Computed values

vdW-DF-C09 run on CoPbNaH6 [F-43m] finished: calculated VBM–CBM gap = 1.14 eV
r²SCAN+D3(BJ) run on C4H8N10O8 [P-1] finished: cell length a = 5.765 Å, lattice parameter b = 7.297 Å, lattice parameter c = 8.185 Å, ρ = 1.897 g/cm3, average nearest-neighbor distance = 1.197 Å [lab value: a = 5.769, b = 7.321, c = 8.406 Å (single crystal, 296 K, single-crystal X-ray diffraction, on the paper's own axes)]
r2SCAN run on ordered Zr0.5Ti1.5Ge [Fmm2], +2.4% uniaxial deformation along [100], cell otherwise fixed finished: mean density of states in a window of roughly ±0.2 eV centred on E_F = 0.565 states/eV per atom, strain energy per atom = 7.286 meV per atom, longitudinal stress in uniaxial tension (+) or compression (−) = 5.562 GPa
PBEsol run on NbMoRuPt [F-43m] finished: ρ = 13.18 g/cm3, average nearest-neighbor distance = 2.707 Å, cell length a = 6.252 Å, mean distance between the platinum site and the 8 closest atoms = 2.707 Å